{"compound": "MgTi2Ir", "space_group": "Fm-3m", "method": "PBEsol", "volume [Å³/atom]": 15.6}
{"compound": "CuAgZnSiSTe₃", "space_group": "No. 1", "system": "-1.6% (001) biaxial strain", "method": "PBEsol", "remark": "without LO-TO splitting", "highest-frequency Γ mode without LO–TO splitting [cm^-1]": 426}
{"compound": "Ac₂SH₄", "space_group": "No. 166", "method": "HSE06", "computed minimum direct band gap [eV]": 3.542, "direction-averaged hole mass m_h (harmonic mean) [m0]": 0.399}
{"compound": "CoFePt₂", "space_group": "No. 119", "method": "PBEsol", "remark": "not the ground state", "single-crystal elastic constant C12 [GPa]": 208.1, "single-crystal elastic constant C13 [GPa]": 226.2, "single-crystal elastic constant C33 [GPa]": 326.4, "single-crystal elastic constant C44 [GPa]": 126.2, "highest spin magnetic moment among all atomic sites [μB]": 2.917, "VRH Poisson's ratio": 0.344}
{"compound": "IrO2", "space_group": "P42/mnm", "system": "+2% uniaxial strain along [110]", "method": "mBEEF", "volume [Å³/atom]": 10.7, "expt.": "unstrained IrO2 (P42/mnm): volume 10.68 Å³/atom (diffraction)"}
{"compound": "TiCr₅", "space_group": "No. 12", "system": "-1.6% (010) biaxial strain", "method": "r2SCAN", "a-axis lattice constant [Å]": 8.542, "lattice parameter b [Å]": 4.135, "lattice parameter c [Å]": 4.905, "crystallographic density D_x [g cm⁻³]": 7.200, "mean nearest-neighbor separation [Å]": 2.443, "shortest bond length from Ti to its first coordination sphere [Å]": 2.452}
{"compound": "CaMgO₂", "space_group": "No. 59", "system": "+1.6% (001) biaxial strain", "method": "PBEsol", "volume [Å³/atom]": 11.8}
{"compound": "LaVO₄", "space_group": "No. 50", "method": "PBEsol", "remark": "doubtful: differences from other cells or methods may come from unequal k-meshes, smearings or other settings", "mean coefficient of linear thermal expansion at T = 300 K [ppm/°C]": 7.816, "Grüneisen parameter at 300 K": 1.272, "expt.": "LaVO4 (P21/c): linear thermal expansion coefficient 9.74 10⁻⁶/K (303 to 1173 K, high-temperature powder XRD)"}
{"compound": "AlCo₂Ga", "space_group": "No. 225", "method": "r2SCAN", "density of electronic states g(E) within roughly 0.2 eV on either side of the Fermi level [states/eV per atom]": 0.489, "⟨v_F⟩ [10⁵ m/s]": 2.856}
{"compound": "Ag₃Cd", "space_group": "No. 221", "method": "r2SCAN", "remark": "without LO-TO splitting", "highest-frequency Γ mode without LO–TO splitting [cm^-1]": 152}
{"compound": "Cd₄Br₅Cl₃", "space_group": "No. 6", "method": "HSE06+D3(BJ)", "effective mass of electrons [m0]": 0.30}
{"compound": "Y2Fe2BC", "space_group": "Imma", "method": "LDA", "remark": "doubtful: it includes the strain energy of another functional's geometry", "ΔE_mix vs. P4/nmm YFeB and P4/nmm YFeC [meV/atom]": -27.03}